Computed values

* LaPbAlTiO6 (F-43m): SCAN harmonic average of the effective mass of holes over crystal directions 0.912 mₑ
* CuS (P42/mmc, tetragonal): GGA-PBEsol E_form -0.16 eV per atom [measured: CuS (P63/mmc): formation enthalpy -53.1 kJ/mol (298 K)]
* MoFe3B3 (Cmcm, orthorhombic): GGA-PBE lattice parameter a 2.996 Å, unit cell dimension b 8.253 Å, lattice parameter c 10.47 Å
* LiTlF4 (R-3m, rhombohedral): GGA-PBE elastic tensor component C13 41.42 GPa, elastic tensor component C33 72.42 GPa, elastic tensor component C44 32.35 GPa, ν (Hill average) 0.374, speed of sound (longitudinal, polycrystalline) 3.584 km s⁻¹, polycrystalline shear wave velocity 1.608 km s⁻¹
* Ta2Se5 (Cmmm, orthorhombic), pressure: 1 GPa: GGA-PBE (remark: doubtful: the average over energy may be far from the value at the Fermi level itself, and can even change the other way) density of electronic states g(E) within roughly 0.2 eV on either side of the Fermi level 0.592 states/eV per atom
* LaNdCuO4 (I4mm, tetragonal), [110] axis strained uniaxially by -1.6%: GGA-PBE total magnetic moment per atom 0.40 μB/atom
* KScHf2O6 (Amm2, orthorhombic), fixed KScTi2O6 cell: r2SCAN0 calculated minimum direct band gap 6.835 eV
* Ni2GeSi (P21, monoclinic): RPBE density of electronic states g(E) within roughly 0.2 eV on either side of the Fermi level 0.360 states/eV per atom
* In2GaAs3 (P3m1, trigonal): GGA-PBE lattice parameter a 4.276 Å, lattice parameter c 10.49 Å, crystal density 5.237 g/cm³, mean NN distance 2.583 Å
* perovskite-type RbNbO3 (Amm2), +2.4% uniaxial strain along [001], other dimensions held: GW (G₀W₀@PBE) calculated VBM–CBM gap 3.79 eV
* Zr2Ni (I4/mcm, tetragonal), pressure: 6 GPa: GGA-PBEsol (remark: without LO-TO splitting) highest-frequency Γ mode without LO–TO splitting 251 1/cm
* WNbSi4 (I41/amd, tetragonal): MACE-MPA-0 (machine-learned potential) E_form -0.42 eV per atom
* GaAl3N4 (P3m1): HSE calculated VBM–CBM gap 4.51 eV [measured: GaAl3N4 (alloy, P63mc): band gap 5.2 eV (film, doped, 295 K, photoluminescence)]
* cubic Laves phase SrPd2 (Fd-3m, cubic): PET-MAD-S 1.6 (machine-learned potential) lowest zone-center optical phonon frequency (negative if imaginary) 78.84 1/cm
* CuFeSe2 (R-3m), started as R-3m: DFT-LDA density of electronic states g(E) within roughly 0.2 eV on either side of the Fermi level 0.654 states/eV per atom, mean Fermi velocity ⟨v_F⟩ 3.878 10⁵ m/s, spin polarisation near the Fermi level -23.00 %, highest spin moment of any atom 2.824 Bohr magnetons
* In4As3N (P-43m): rVV10 E_form -0.02 eV per atom
* Na2Cu4S3 (C2/m, monoclinic), biaxially strained by +2.4% in the (010) plane: r²SCAN cell volume per atom 16.9 Å³ per atom [measured: unstrained Na2Cu4S3 (C2/m): volume 16.50 Å³/atom (diffraction)]
* Zn3S2Se (P3m1, trigonal): rSCAN E_form -0.93 eV per atom
* TiPbCSn (Pmm2, orthorhombic): GGA-PBEsol crystal density 7.584 g/cm³, mean NN distance 2.349 Å, lattice parameter a 3.336 Å, unit cell dimension b 3.338 Å, lattice parameter c 7.585 Å, Pb-site bond length averaged over the 2 nearest neighbours 2.250 Å
* WSe2, freestanding sheet: GGA-PBEsol ionization energy 5.16 eV
* MoWTe4 (C2/m, monoclinic), [010] axis strained uniaxially by -0.5%: rVV10 lattice parameter a 29.18 Å, unit cell dimension b 3.580 Å, lattice parameter c 6.242 Å, crystal density 8.241 g/cm³, mean NN distance 2.764 Å, distance from molybdenum to the closest atom in its first coordination shell 2.762 Å
* Sn3GeO8 (Immm): GGA-PBE cell volume per atom 11.9 Å³ per atom
* SnGe (P63/mmc, hexagonal): WC mean Fermi velocity ⟨v_F⟩ 9.285 10⁵ m/s, G_H 16.69 GPa, Young's modulus (Voigt–Reuss–Hill average) 45.40 GPa, energy relative to the P3m1 phase 77.89 meV per atom, ν (Hill average) 0.360, speed of sound (longitudinal, polycrystalline) 3.430 km s⁻¹
* Sc2Ge2Te5 (P-3m1), +0.5% uniaxial strain along [1-100]: rev-vdW-DF2 ⟨ε_⊥⟩ -0.123 %
* Ba2YCu3O8 (P4/mmm), -0.75% biaxial strain in the (100) plane: r²SCAN density of electronic states g(E) within roughly 0.4 eV on either side of the Fermi level 0.444 states/eV per atom, ΔE vs. the undeformed cell 0.957 meV per atom, direction-averaged in-plane stress σ_ip (positive for tension) -1.523 GPa
* delta-Al3Pd2: WC (remark: doubtful: it includes the strain energy of another functional's geometry) E_form -0.79 eV per atom
* PbBeS2 (P3m1): mBJ electron effective mass m* 0.65 mₑ
* Zn5Se2Te3 (R3m, rhombohedral): GGA-PBEsol electron effective mass m* 0.09 mₑ
* SrCaTe2 (R-3m, rhombohedral): DFT-LDA (remark: without LO-TO splitting) highest-frequency Γ mode without LO–TO splitting 201 1/cm
* LiGaSTe (Pm, monoclinic): PET-OMat-S (machine-learned potential) (remark: doubtful: the cell's symmetry or starting geometry may have kept it from a lower structure) cell volume per atom 26.0 Å³ per atom
* CuO (P42/mmc, tetragonal): GGA-PBE lattice parameter a 2.945 Å, lattice parameter c 5.159 Å, crystal density 5.904 g/cm³, mean NN distance 1.957 Å, distance from copper to the closest atom in its first coordination shell 1.957 Å, longest Cu bond length in the first coordination shell 1.957 Å [measured: CuO (C2/c): density 6.45 g/cm³ (298 K)]
* CsCaVF7 (Cmcm, orthorhombic): r²SCAN total magnetic moment per atom 0.10 μB/atom